DFT results

Measurements on ZrO2 (monoclinic, P21/c) find a highest zone-centre phonon of 753 cm⁻¹ (powder, Raman spectroscopy). When anatase-type ZrO2 in I41/amd is calculated with LDA (remark: without LO-TO splitting), the highest-frequency Γ mode without LO–TO splitting is 634 cm-1.